First-principles data

| compound | symmetry | theory | cell volume per atom [Å^3/atom] | observed |
|---|---|---|---|---|
| SnSi4 | C2 | PET-OMAD-S (machine-learned potential) | 22.4 | - |
| RhGe | Pnma, orthorhombic | PET-MAD-S 1.6 (machine-learned potential) | 15.3 | volume = 15.01 Å³/atom (diffraction) |
| Zn₄S₂SeTe | Pm, monoclinic | Stillinger-Weber (force field) | 22.9 | - |
| SnPbS2 | P4/mmm | LDA | 24.1 | - |
| VTiSi₄ | Amm2, orthorhombic | PBEsol | 13.3 | - |
| cubic antiperovskite PdCu₃N | - | PBE | 11.8 | - |
| Al₃Ag₂Co₂ | Cm, monoclinic | PBE | 14.8 | - |
| CdZn₃MgO₅ | Cm, monoclinic | SevenNet-l3i5 (machine-learned potential) | 13.2 | - |
| R-Nb2O5 | C2/m | MACE-MPA-0+D3(BJ) (machine-learned potential) | 14.5 | volume = 14.64 Å³/atom (diffraction) |
| MgZn4S4Se | R3m | PET-MAD-S 1.6+D3(BJ) (machine-learned potential) | 20.4 | - |
| Ga₃ScO₆ | R3, rhombohedral | MACE-MPA-0 (machine-learned potential) | 10.5 | - |
| MgB₂ | Cmmm, orthorhombic | PBE | 9.6 | MgB2 (P6/mmm): volume = 9.68 Å³/atom (diffraction) |
| MgLa2TiO6 | P21/c | PET-OMAD-S+D3(BJ) (machine-learned potential) | 12.1 | volume = 12.10 Å³/atom (diffraction) |
| Sc₇Mg | P6̄m2, hexagonal | LDA | 22.4 | - |
| rocksalt CsF | Fm3̄m, cubic | RPBE | 30.4 | volume = 27.11 Å³/atom (diffraction) |
| Zn₂GeSiN₄ | Pc, monoclinic | PBE | 11.1 | - |